Simulation summary

Calculations on Y3Zr2Sn2Bi in Cmcm with r²SCAN (remark: the magnetic order is undecided) yield a maximum atomic magnetic moment μ_max of 0.05 μ_B, a Js of 0.01 T, an abs(P(EF)) of 5 % and a magnetic energy difference ΔE = E_other − EFM (lowest-energy other order) of 0.0 meV per magnetic atom.
With r²SCAN, we obtain for SrRh3O6 in Cmcm (remark: the magnetic order is undecided) a maximum atomic magnetic moment μ_max of 0.18 μ_B, a Js of 0.00 T, an abs(P(EF)) of 0.00 % and a magnetic energy difference ΔE = E_other − EFM (lowest-energy other order) of -1 meV per magnetic atom.
With r²SCAN, we obtain for FeRuIrGe in P4/nmm a maximum atomic magnetic moment μ_max of 3.33 μ_B, a Js of 0.99 T, an abs(P(EF)) of 57 % and a magnetic energy difference ΔE = E_other − EFM (lowest-energy other order) of 32 meV per magnetic atom.
With r²SCAN, we obtain for ZrAu4Al2 in I4/mmm (remark: the magnetic order is undecided) a maximum atomic magnetic moment μ_max of 0.23 μ_B, a Js of 0.03 T, an abs(P(EF)) of 22 % and a magnetic energy difference ΔE = E_other − EFM (lowest-energy other order) of 0.0 meV per magnetic atom.
Calculations on Li2MnW3O12 in P2/c with r2SCAN+U yield a maximum atomic magnetic moment μ_max of 2.62 μ_B, a Js of 0.00 T and a magnetic energy difference ΔE = E_other − EFM (lowest-energy other order) of -7 meV per magnetic atom.
With r²SCAN, we obtain for HfFe8Si4 in Immm a maximum atomic magnetic moment μ_max of 2.85 μ_B, a Js of 0.00 T, an abs(P(EF)) of 0.00 % and a magnetic energy difference ΔE = E_other − EFM (lowest-energy other order) of -47 meV per magnetic atom.
Calculations on Hf3TaMn3Fe5 in P3m1 with r²SCAN yield a maximum atomic magnetic moment μ_max of 2.50 μ_B, a Js of 0.97 T, an abs(P(EF)) of 24 % and a magnetic energy difference ΔE = E_other − EFM (lowest-energy other order) of 9 meV per magnetic atom.
With r2SCAN+U+rVV10, we obtain for CuAs2O4 in P42/mbc a maximum atomic magnetic moment μ_max of 0.72 μ_B, a Js of 0.12 T and a magnetic energy difference ΔE = E_other − EFM (lowest-energy other order) of 1 meV per magnetic atom. In the lab, CuAs2O4 (P42/mbc) shows a saturation moment per atom of 0.15 μB (tetragonal trippkeite (schafarzikite type), 1.85 K, SQUID magnetization).
With r2SCAN+rVV10, we obtain for NaSr4Ni6Cd in P-3m1 (remark: the magnetic order is undecided) a maximum atomic magnetic moment μ_max of 0.47 μ_B, a Js of 0.08 T, an abs(P(EF)) of 25 % and a magnetic energy difference ΔE = E_other − EFM (lowest-energy other order) of -0.1 meV per magnetic atom.
Calculations on Co7Ni2 in P-31m with r²SCAN yield a maximum atomic magnetic moment μ_max of 2.04 μ_B, a Js of 1.73 T, an abs(P(EF)) of 71 % and a magnetic energy difference ΔE = E_other − EFM (lowest-energy other order) of 103 meV per magnetic atom.
Calculations on GaCrSe3 in P31c with r2SCAN+rVV10 (remark: the magnetic order is undecided) yield a maximum atomic magnetic moment μ_max of 2.93 μ_B, a Js of 0.30 T and a magnetic energy difference ΔE = E_other − EFM (lowest-energy other order) of 0.0 meV per magnetic atom.
With r2SCAN+rVV10, we obtain for Tb5Ag2Sb in Fmmm (remark: 4f moments left out; the magnetic order is undecided) a maximum atomic magnetic moment μ_max of 0.18 μ_B, a Js of 0.08 T and an abs(P(EF)) of 6 %.